Simulation summary

Task: estimate the HSE06 result for vanadium substituting for W (site 1 of 2) in MgZnW2O8 [P2] (1 in 8).
Answer: theoretical widest gap near the Fermi level 3.282 eV, theoretical gap between filled and empty levels 0.211 eV, net spin moment of the cell 1 μB and largest spin moment on one atom 0.289 μB

Task: estimate the BLYP result for w-BN [P63mc].
Answer: theoretical widest gap near the Fermi level 5.539 eV and theoretical gap between filled and empty levels 5.539 eV
Experiment gives BN (phase not stated) a band gap of 6.4 eV (300 K, indirect).

Task: estimate the HSE06 result for the Va(N)^× defect (site 4 of 8) in SnGe3Si2N8 [Pm] (28-atom cell) (remark: doubtful).
Answer: theoretical widest gap near the Fermi level 1.731 eV, net spin moment of the cell 0.000 μB and largest spin moment on one atom 0.000 μB

Task: estimate the GGA-PBEsol result for beta-Si3N4 [P63/m].
Answer: theoretical widest gap near the Fermi level 4.106 eV and theoretical gap between filled and empty levels 4.106 eV
Measurements on Si3N4 (amorphous) find a band gap of 5.0 eV (stoichiometric).

Q: What does HSE06@PBE give for the Nb(Ta) defect (site 2 of 2) in LaYTa2O8 [P2] (1 in 4)?
A: The theoretical widest gap near the Fermi level is 5.646 eV and the theoretical gap between filled and empty levels is 5.646 eV.

Task: estimate the GGA-PBEsol result for B2Si13Sn15 [Cm] (close pair).
Answer: theoretical widest gap near the Fermi level 0.337 eV and theoretical gap between filled and empty levels 0.000 eV

Task: estimate the r²SCAN result for 2H-WTe2 [P63/mmc].
Answer: theoretical widest gap near the Fermi level 0.893 eV and theoretical gap between filled and empty levels 0.893 eV
Measurements on WTe2 (Pmn21) find a band gap of 0.07 eV (nanostructure, 1 layer, micro-focus laser ARPES at 30-40 K).

Task: estimate the BLYP+D3(BJ) result for P substituting for Se in K2Se [I4/mmm] (under +1.5% of biaxial strain in the (001) plane, 1 in 8).
Answer: theoretical widest gap near the Fermi level 1.194 eV and theoretical gap between filled and empty levels 0.172 eV

Q: What does HSE06 give for Sn3GeO8 [C2/m]?
A: The theoretical widest gap near the Fermi level is 2.872 eV and the theoretical gap between filled and empty levels is 2.872 eV.

Task: estimate the LDA result for LiH2N [C2].
Answer: theoretical widest gap near the Fermi level 3.003 eV and theoretical gap between filled and empty levels 3.003 eV

Q: What does HSE03 give for the Va(S)^× defect (next to 3 Tl) in TlGaSSe [P3m1] (32-atom cell)?
A: The theoretical widest gap near the Fermi level is 0.732 eV and the theoretical gap between filled and empty levels is 0.732 eV.

Q: What does HSE06@PBE give for a neutral Se vacancy in Ge3SSeTe [P3m1] (24-atom cell)?
A: The theoretical widest gap near the Fermi level is 0.682 eV and the theoretical gap between filled and empty levels is 0.682 eV.

Q: What does HSE06 give for the Sr(Ba)^× defect in BaSrHfTiO6 [F-43m] (40-atom cell)?
A: The theoretical widest gap near the Fermi level is 3.965 eV and the theoretical gap between filled and empty levels is 3.965 eV.

Q: What does PBEsol0 give for Al2AsSb [R3m]?
A: The theoretical widest gap near the Fermi level is 1.885 eV and the theoretical gap between filled and empty levels is 1.885 eV.

Q: What does GGA-PBE give for the Zn(Na) defect (next to 6 Li, 1 Se and 3 Te) in Na2Li2TeSe [R3m] (7.14% Zn)?
A: The theoretical widest gap near the Fermi level is 2.067 eV and the theoretical gap between filled and empty levels is 0.000 eV.

Q: What does optB88-vdW give for the Hf(Zr) defect in baddeleyite (ZrO2) (1 in 8)?
A: The theoretical widest gap near the Fermi level is 3.679 eV and the theoretical gap between filled and empty levels is 3.679 eV.
As measured, undoped ZrO2 (monoclinic, P21/c) has a band gap of 5.83 eV (direct).